Simulation summary

crystal & space group & system & theory & remark & result & lab value \\
\hline
CaRh2 & Fd-3m & Ni substituting for Rh, 1 in 16 & PBE & - & electronic DOS in a window of about ±0.4 eV centered on the Fermi energy 1.011 states/eV per atom & - \\
ordered Al$_{0.25}$Ga$_{0.75}$Te & - & ultrathin sheet & LDA & - & valence band maximum below the vacuum level 5.13 eV & - \\
Ge3Si3P4As2 & - & S substituting for As (next to 2 Ge and 1 Si) in a sheet, 16.7% S & PBE & - & computed energy gap between occupied and unoccupied states 0.000 eV & - \\
GaS & R3m & - & LDA & - & formation energy per atom -0.73 eV atom⁻¹ & GaS (P63/mmc): formation enthalpy = -46.4 kcal/mol (298 K, combustion calorimetry) \\
Pb$_{2}$SnI$_{6}$ & P$\bar{3}$m1 & neutral Cu interstitial (Cu$_{\mathrm{i}}$), 36-atom host supercell & PBE+D3(BJ) & doubtful: the moment doesn't fit the electron count, so bands are partly filled on this k-mesh & computed maximum bandgap in the neighbourhood of the Fermi energy 1.625 eV; computed energy gap between occupied and unoccupied states 0.000 eV & - \\
Fe$_{2}$O$_{3}$(0001) surface & R$\bar{3}$c & t$_{film}$ = 8.9 Å & LDA & - & electronic DOS in a window of about ±0.2 eV centered on the Fermi energy 1.111 states/eV per atom; degree of spin polarisation around E$_{F}$ -41.90 %; highest spin moment of any atom 3.449 μB & - \\
2H-WSSe & P6$_{3}$mc & ultrathin sheet, thickness 1 layer & PBE+D3(BJ) & - & average nearest-neighbour interatomic distance 2.455 Å; out-of-plane distance between the outermost atoms 3.261 Å; unit-cell parameter a 3.221 Å & - \\
HfTe2 & P-3m1 & sheet, 1 layer & SCAN & doubtful: it includes the strain energy of another functional's geometry & formation energy per atom -0.85 eV atom⁻¹ & - \\
Mg3Zn2O5 & Immm & (001) surface, 15.0 Å film & PBE+D3(BJ) & - & EA 2.91 eV & - \\
sellaite (MgF$_{2}$) & - & (001) face, t$_{film}$ = 10.7 Å & HSE06+D3(BJ) & - & EA 1.49 eV & - \\
ordered Ge$_{0.25}$Si$_{0.75}$O$_{2}$ & Pmmm & Cl substituting for O (ClO) (site 4 of 4), dopant: Cl, 12.5% & PBE & doubtful & cell parameter along the b axis 8.116 Å & - \\
LuBi$_{2}$O$_{4}$Cl & P4/mmm & neutral Bi self-interstitial (Bi$_{\mathrm{i}}$), 32-atom host supercell & HSE06 & - & computed maximum bandgap in the neighbourhood of the Fermi energy 0.373 eV; computed energy gap between occupied and unoccupied states 0.267 eV; total spin moment m$_{s}$ of the cell 1 μB; highest spin moment of any atom 0.489 μB & - \\
GeSi$_{2}$N$_{4}$ & P2$_{1}$/m & neutral missing Ge atom (VGe), 28-atom host supercell & PBEsol & doubtful: the moment doesn't fit the electron count, so bands are partly filled on this k-mesh & total spin moment m$_{s}$ of the cell 3.751 μB; highest spin moment of any atom 0.357 μB & - \\
BPS$_{2}$O$_{2}$ & C2 & - & LDA & - & orientationally averaged effective hole mass (harmonic average) 0.794 m₀; isotropic shear modulus μ (Hill approximation) 47.52 GPa; VRH-averaged elastic modulus E 111.9 GPa; ω$_{max}$(Γ) of the simulation cell 928.6 cm⁻¹; VRH Poisson's ratio 0.178; polycrystalline longitudinal elastic wave velocity v$_{l}$ 6.752 km/s & - \\
Sn3S2Se4 & P-3m1 & I substituting for Se (site 1 of 2), 1 in 16 & r2SCAN+D3(BJ) & - & unit-cell parameter a 3.786 Å; unit-cell edge length c 18.68 Å; average distance from the dopant site to its 3 nearest neighbors 3.039 Å; ΔV/V (per-atom volumes) 1.914 % & - \\
LuThAl$_{6}$ & P$\bar{6}$m2 & neutral N interstitial (N$_{\mathrm{i}}$), 24-atom supercell, referenced to the pure elements & PET-OMat-S (machine-learned potential) & - & E$_{f}$ -0.97 eV & - \\
zinc blende AlP & F$\bar{4}$3m & - & PBE & - & unit-cell parameter a 5.506 Å; volumetric mass density 2.307 g/cm³; average nearest-neighbour interatomic distance 2.384 Å; P–neighbour distance averaged over the 4 closest atoms 2.384 Å & a = 5.451 Å (sphalerite, 298 K), density = 2.4 g/cm³ (cubic, 300 K) \\
Pt2Si3 & P63/mmc & (0001) surface, 6.0 Å film & PBE & doubtful & electronic DOS in a window of about ±0.2 eV centered on the Fermi energy 0.335 states/eV per atom & - \\
Mn$_{3}$Sn(0001) surface & P6$_{3}$/mmc & t$_{film}$ = 4.3 Å & LDA & - & electronic DOS in a window of about ±0.2 eV centered on the Fermi energy 1.572 states/eV per atom; degree of spin polarisation around E$_{F}$ -28.21 %; highest spin moment of any atom 2.960 μB & - \\
beta-NaFeO2-type ZnGeN$_{2}$(100) surface & - & t$_{film}$ = 13.6 Å & PBEsol & - & E$_{surf}$ 1.79 J m⁻² & - \\
GaTe & I4/mcm & - & PBEsol & - & compression modulus 32 GPa & GaTe (C2/m): bulk modulus = 30 GPa (lattice constants under pressure) \\
thortveitite-type Y$_{2}$Si$_{2}$O$_{7}$(110) surface & - & t$_{film}$ = 10.7 Å & HSE06@PBE & - & computed VBM–CBM gap 5.94 eV & - \\
rock salt PbTe & Fm$\bar{3}$m & Sb substituting for Te (SbTe), site fraction 1/16 & r2SCAN & doubtful & substitution energy E$_{sub}$ 1.42 eV & - \\
NbWS$_{2}$Se$_{2}$ & P$\bar{6}$m2 & vanadium substituting for Nb, site fraction 1/4 & r2SCAN+rVV10 & - & electronic DOS in a window of about ±0.4 eV centered on the Fermi energy 0.228 states/eV per atom; degree of spin polarisation around E$_{F}$ -3.87 %; total spin moment m$_{s}$ of the cell 1.988 μB; highest spin moment of any atom 1.370 μB & - \\